Calculated properties

Within r²SCAN, the Mg-Ti-Ir-Ga compound MgTiIrGa in F-43m, cubic is found to have an elastic modulus C44 of 117.7 GPa and a Hill-averaged Poisson ratio of 0.327. Mg3PtGa3Ge2 (magnesium platinum gallium germanide) in P-62m, hexagonal was studied in PET-OMAD-S (machine-learned potential), where its elastic modulus C44 equals 32.81 GPa, its Hill-averaged Poisson ratio equals 0.329, its longitudinal sound speed in the polycrystalline material equals 4.266 km/s, its shear sound speed (polycrystalline) equals 2.156 km/s and its Debye temperature from elastic wave velocities equals 276.8 K. CaLaAg2As2 (calcium lanthanum silver arsenide) in P-3m1, trigonal was studied in PET-OMat-S (machine-learned potential), where its elastic modulus C44 equals 30.37 GPa, its Hill-averaged Poisson ratio equals 0.287, its longitudinal sound speed in the polycrystalline material equals 3.887 km/s, its shear sound speed (polycrystalline) equals 2.124 km/s and its Debye temperature from elastic wave velocities equals 246.2 K. Within PET-MAD-S 1.6 (machine-learned potential), MgCd4ZnS6 (magnesium cadmium zinc sulfide) in P3m1, trigonal is found to have an elastic modulus C44 of 15.40 GPa, a Hill-averaged Poisson ratio of 0.368, a longitudinal sound speed in the polycrystalline material of 4.485 km/s, a shear sound speed (polycrystalline) of 2.049 km/s and a Debye temperature from elastic wave velocities of 238.6 K. CuHg2AlSe4 (copper mercury aluminum selenide) in I-4, tetragonal was studied in LDA, where its elastic modulus C44 equals 30.53 GPa, its Hill-averaged Poisson ratio equals 0.351, its longitudinal sound speed in the polycrystalline material equals 3.701 km/s, its shear sound speed (polycrystalline) equals 1.771 km/s and its Debye temperature from elastic wave velocities equals 205.0 K. K2BiF6 in P-3m1 was studied in HSE, where its elastic modulus C44 equals 7.38 GPa, its max. Γ phonon freq. (computed cell) equals 488.2 cm-1, its Hill-averaged Poisson ratio equals 0.321, its longitudinal sound speed in the polycrystalline material equals 2.856 km/s, its shear sound speed (polycrystalline) equals 1.467 km/s and its Debye temperature from elastic wave velocities equals 189.4 K. Sr2CaInO in P4/mmm was studied in GGA-PBEsol, where its elastic modulus C44 equals 42.97 GPa, its Drude plasma energy ħω_p averaged over directions equals 2.909 eV, its in-plane Drude plasma frequency equals 2.425 eV, its free-carrier plasma energy in the c direction equals 3.690 eV, its ρ_0λ averaged over transport directions equals 26.48 10⁻¹⁶ Ω m² and its ab-plane ρ × λ equals 40.02 10⁻¹⁶ Ω m². Within MACE-MPA-0 (machine-learned potential), MoNiCu2 in P4mm is found to have an elastic modulus C44 of 104.1 GPa, a Hill-averaged Poisson ratio of 0.347, a longitudinal sound speed in the polycrystalline material of 5.202 km/s, a shear sound speed (polycrystalline) of 2.520 km/s and a Debye temperature from elastic wave velocities of 361.0 K. Within MACE-MPA-0 (machine-learned potential), Mg3ScGaO6 (magnesium scandium gallium oxide) in R3m, rhombohedral is found to have an elastic modulus C44 of 55.91 GPa, a Hill-averaged Poisson ratio of 0.325, a longitudinal sound speed in the polycrystalline material of 7.725 km/s, a shear sound speed (polycrystalline) of 3.931 km/s and a Debye temperature from elastic wave velocities of 574.4 K. Within PET-OMAD-S (machine-learned potential), the V-Ir-Rh compound VIr2Rh in P4/mmm, tetragonal is found to have an elastic modulus C44 of 240.7 GPa, a Hill-averaged Poisson ratio of 0.230, a longitudinal sound speed in the polycrystalline material of 5.836 km/s, a shear sound speed (polycrystalline) of 3.455 km/s and a Debye temperature from elastic wave velocities of 478.4 K. Within GGA-PBEsol, Sr2RuN2 (strontium ruthenium nitride) in I4/mmm, tetragonal is found to have an elastic modulus C44 of 30.83 GPa, a Hill-averaged Poisson ratio of 0.291, a longitudinal sound speed in the polycrystalline material of 4.714 km/s, a shear sound speed (polycrystalline) of 2.557 km/s and a Debye temperature from elastic wave velocities of 320.6 K. In3Al2AsSb4 in R3m, rhombohedral was studied in GGA-PBEsol, where its elastic modulus C44 equals 21.36 GPa, its Hill-averaged Poisson ratio equals 0.288, its calculated Vickers hardness (empirical relation) equals 3.632 GPa, its longitudinal sound speed in the polycrystalline material equals 3.969 km/s, its shear sound speed (polycrystalline) equals 2.164 km/s and its Debye temperature from elastic wave velocities equals 228.6 K. Within HSE, the Pd-In compound PdIn2 in Fm-3m, cubic is found to have an elastic modulus C44 of 27.55 GPa, a Hill-averaged Poisson ratio of 0.359, a longitudinal sound speed in the polycrystalline material of 3.777 km/s, a shear sound speed (polycrystalline) of 1.773 km/s and a Debye temperature from elastic wave velocities of 212.5 K. Within MACE-MPA-0 (machine-learned potential), the Ag-Pd-Cu-Sn compound AgPdCuSn in I-4m2, tetragonal is found to have an elastic modulus C44 of 36.88 GPa, a Hill-averaged Poisson ratio of 0.377, a longitudinal sound speed in the polycrystalline material of 3.692 km/s, a shear sound speed (polycrystalline) of 1.640 km/s and a Debye temperature from elastic wave velocities of 216.0 K. tetragonal lead(II) titanate in P4mm, tetragonal was studied in r²SCAN, where its elastic modulus C44 equals 57.26 GPa, its shear sound speed (polycrystalline) equals 2.313 km/s and its Debye temperature from elastic wave velocities equals 325.0 K. In the lab, it shows a C44 of 69 GPa (tetragonal) and a Debye temperature of 337 K (polycrystal, calorimetric, specific heat). LaZnSbN in R3m, rhombohedral was studied in GGA-PBEsol, where its elastic modulus C44 equals 36.48 GPa, its Drude plasma energy ħω_p averaged over directions equals 3.996 eV, its in-plane Drude plasma frequency equals 4.822 eV, its free-carrier plasma energy in the c direction equals 1.180 eV, its ρ_0λ averaged over transport directions equals 20.15 10⁻¹⁶ Ω m² and its ab-plane ρ × λ equals 14.04 10⁻¹⁶ Ω m². IrPt4 in I4/m was studied in SevenNet-l3i5 (machine-learned potential), where its elastic modulus C44 equals 91.05 GPa, its Hill-averaged Poisson ratio equals 0.384, its longitudinal sound speed in the polycrystalline material equals 4.161 km/s, its shear sound speed (polycrystalline) equals 1.803 km/s and its Debye temperature from elastic wave velocities equals 243.7 K. Within MACE-MPA-0 (machine-learned potential), the La-Pd-Cu-Ga compound LaPdCuGa in R3m, rhombohedral is found to have an elastic modulus C44 of 20.56 GPa, a Hill-averaged Poisson ratio of 0.327, a longitudinal sound speed in the polycrystalline material of 3.645 km/s, a shear sound speed (polycrystalline) of 1.849 km/s and a Debye temperature from elastic wave velocities of 225.0 K. PdAlO2 (palladium aluminum oxide) in R-3m, rhombohedral was studied in SevenNet-0 (machine-learned potential), where its elastic modulus C44 equals 44.07 GPa, its Hill-averaged Poisson ratio equals 0.328, its longitudinal sound speed in the polycrystalline material equals 6.931 km/s, its shear sound speed (polycrystalline) equals 3.508 km/s and its Debye temperature from elastic wave velocities equals 529.8 K. ZrRu2Si2 in I4/mmm was studied in PET-OMat-S (machine-learned potential), where its elastic modulus C44 equals 68.49 GPa, its Hill-averaged Poisson ratio equals 0.316, its longitudinal sound speed in the polycrystalline material equals 6.258 km/s, its shear sound speed (polycrystalline) equals 3.243 km/s and its Debye temperature from elastic wave velocities equals 431.6 K. IrTaO4 in I41md was studied in SevenNet-l3i5 (machine-learned potential), where its elastic modulus C44 equals 68.02 GPa, its Hill-averaged Poisson ratio equals 0.368, its longitudinal sound speed in the polycrystalline material equals 5.764 km/s, its shear sound speed (polycrystalline) equals 2.631 km/s and its Debye temperature from elastic wave velocities equals 389.1 K. Within GFN1-xTB (tight binding), Ga3Al2As4Sb in R3m is found to have an elastic modulus C44 of 22.90 GPa, a Hill-averaged Poisson ratio of 0.321, a calculated Vickers hardness (empirical relation) of 3.641 GPa, a longitudinal sound speed in the polycrystalline material of 4.392 km/s, a shear sound speed (polycrystalline) of 2.257 km/s and a Debye temperature from elastic wave velocities of 260.9 K. Within GGA-PBEsol, TiRhCuGa in F-43m is found to have an elastic modulus C44 of 81.76 GPa and a Hill-averaged Poisson ratio of 0.406. Nb3MoAl2C2 (niobium molybdenum aluminum carbide) in P3m1, trigonal was studied in PET-OMAD-S (machine-learned potential), where its elastic modulus C44 equals 132.7 GPa, its Hill-averaged Poisson ratio equals 0.229, its longitudinal sound speed in the polycrystalline material equals 6.854 km/s, its shear sound speed (polycrystalline) equals 4.066 km/s and its Debye temperature from elastic wave velocities equals 556.2 K.